DFT results

PbMn4Nb [No. 216] by rSCAN => DOS within ~0.2 eV of EF 0.483 states/eV per atom, degree of spin polarisation around EF -82.72 %, maximum site-projected spin moment 3.734 μ_B
Cu2TeBr6 [No. 148], +2.4% axial strain along [1-100] at fixed cross-section by HSE06+D3 (remark: without LO-TO splitting) => maximum zone-center phonon frequency (no LO-TO splitting) 191 cm⁻¹
m-lanthanum niobate, under uniaxial strain of -0.8% in the [001] direction by r2SCAN => longest Nb bond length in the first coordination shell 1.912 Å, mean strain normal to the load axis 0.199 %
Mn3Mg3Se4Te2 [No. 156] by LDA (remark: not the ground state; doubtful: the gap is so narrow that the bands may be inverted) => harmonic mean of the directional hole effective masses 0.233 m0
Sc3Bi2 [R-3m] by PET-OMAD-S (machine-learned potential) => ΔHf -0.5 eV atom⁻¹
A15 IrV3, +0.75% [001]/[110] shear strain by LAK => DOS within ~0.2 eV of EF 0.442 states/eV per atom
α-cadmium diphosphide by rSCAN => cell volume per atom 23 Å^3/atom; vs observed: volume 23.07 Å³/atom (diffraction)
Cu2CoCrO4 [C2/m], +1.2% biaxial strain in the (001) plane by HISS => net spin moment 0.0 μ_B/atom
TiSi3C4 [No. 160], pressure: 8 GPa by PBEsol => calculated band-gap energy 1.2 eV
GeSi7 [No. 25] by r2SCAN => cell volume per atom 20 Å^3/atom
Cd2Sn2Se3Te [No. 6] by PBEsol (remark: without LO-TO splitting) => maximum zone-center phonon frequency (no LO-TO splitting) 161 cm⁻¹
AgRbBr2 [No. 166] by r2SCAN => εs 8
Al2B4N3P3 [No. 21], under uniaxial strain of -1.5% in the [100] direction by PBEsol => softest optical mode frequency at q = 0 (negative if unstable) 173.4 cm⁻¹, lattice thermal conductivity (κxx + κyy + κzz)/3 at room temperature 29.03 W/m-K, lattice thermal conductivity (κxx + κyy + κzz)/3 at room temperature with one isotope per element 29.28 W/m-K
CrAgTe4 [P2/m] by PBEsol (remark: not the ground state; without LO-TO splitting) => maximum zone-center phonon frequency (no LO-TO splitting) 246 cm⁻¹
Ru2NbHfN4 [No. 156] by r2SCAN => crystal density 8.763 g/cc, average nearest-neighbor distance ⟨dNN⟩ 2.030 Å, a-axis lattice constant 3.119 Å, c lattice constant 11.91 Å, mean distance between the ruthenium site and the 6 closest atoms 2.422 Å
HfTiAu2 [P4mm] by HSE06 (remark: without LO-TO splitting) => maximum zone-center phonon frequency (no LO-TO splitting) 260 cm⁻¹